First-principles data

With r2SCAN, we obtain for D022 Ni3V a volume per atom of 10.9 Å³/atom. When Ni3V (I4/mmm) is measured, the volume is 11.14 Å³/atom (diffraction). Calculations on HgNO2 in P21/c (at 6 GPa) with r²SCAN+D3(BJ) yield a calculated E_gap of 1.67 eV.